| Formula | Space group | Theory | Volume [A^3/atom] | lab value |
|---|---|---|---|---|
| aluminum | I4₁/amd | DFT (LDA) | 18.5 | Al (Fm-3m): volume = 16.41 Å³/atom (diffraction) |